Computed values

We ran DFT-PBE on YNbO4 [Cmmm] (at 7.5 GPa) and found that its mean electron effective mass is 0.84 m_e.

We ran GFN1-xTB (tight binding) on trigonal GeSi5 [P3m1] and found that its volume is 22.4 Å³/atom.

We ran SevenNet-0 (machine-learned potential) on cubic SnTi2SrO6 [Fm-3m] and found that its bulk modulus is 168 GPa.

When Ca3CdO4 [Cmmm] (-1.5% uniaxial strain along [100]) is calculated with DFT-PBEsol, the lowest optical phonon at the zone centre (negative if imaginary) is 114.7 cm⁻¹, the mean electronic relative permittivity is 4.288 and the long-wavelength refractive index (mean over directions) is 2.071.

We ran HSE06@PBE on CdInGaSe4 [I-4] and found that its theoretical smallest direct gap is 1.942 eV.

Experimentally, Ta2O5 (Pmmm) has a volume of 12.73 Å³/atom (diffraction). We ran SevenNet-0 (machine-learned potential) on tetragonal Ta2O5 [I4/mmm] and found that its volume is 19.3 Å³/atom.

When tetragonal ZnAgPt2 [P4/mmm] is calculated with DFT-r2SCAN, the volume is 15.2 Å³/atom.

When cubic SnZrSrBaO6 [F-43m] (+1.2% biaxial strain in the (001) plane) is calculated with DFT-PBEsol, the volume is 14.3 Å³/atom.